DFT results

Within DFT (r2SCAN), TiP-type HfP is found to have a net moment of 0.0 μB per atom.
Within DFT (r2SCAN), rhombohedral Rh3MgCaSi in R-3m, rhombohedral is found to have a net moment of 0.0 μB per atom.
rhombohedral Zr4P3 in R-3m, rhombohedral was studied in r²SCAN+rVV10, where its net moment equals 0.0 μB per atom.
In experiments on ReFeBa2O6 (Fm-3m), the net moment is 0.3 μB/atom (roughly, by high-field magnetisation). hexagonal ReFeBa2O6 in P-6m2, hexagonal was studied in DFT (r2SCAN), where its net moment equals 0.0 μB per atom.
Within DFT (r2SCAN), monoclinic PaOF3 in C2/c, monoclinic is found to have a net moment of 0.0 μB per atom.
Within LAK, orthorhombic Mg10Ba3Cs4P10 in Immm, orthorhombic is found to have a net moment of 0.0 μB per atom.
Within r²SCAN+rVV10, rhombohedral B2As4O9 in R3, rhombohedral is found to have a net moment of 0.0 μB per atom.
Ca5Mn4O10 in C2 was studied in r²SCAN+U (remark: the magnetic order is undecided), where its net moment equals 0.9 μB per atom.
FeB-type AgYb was studied in DFT (r2SCAN), where its net moment equals 0.0 μB per atom.
Within r²SCAN+rVV10, triclinic Np2BrCl7 in P1, triclinic is found to have a net moment of 0.6 μB per atom.
Within DFT-PBE, rhombohedral Mg3O4BBr in R3m, rhombohedral is found to have a net moment of 0.0 μB per atom.
hexagonal W3Sc2C5 in P6_3/mmc, hexagonal was studied in DFT-PBE, where its net moment equals 0.0 μB per atom.
Cs2PtBr5 in P4/mmm was studied in r²SCAN+rVV10, where its net moment equals 0.0 μB per atom.
orthorhombic VTl3O4 in Imm2, orthorhombic was studied in r²SCAN+rVV10, where its net moment equals 0.0 μB per atom.
orthorhombic BaGeO3 in Cmc2_1, orthorhombic was studied in hybrid DFT (HSE06), where its net moment equals 0.0 μB per atom.
orthorhombic HfCaTlF7 in Cmcm, orthorhombic was studied in DFT (r2SCAN), where its net moment equals 0.0 μB per atom.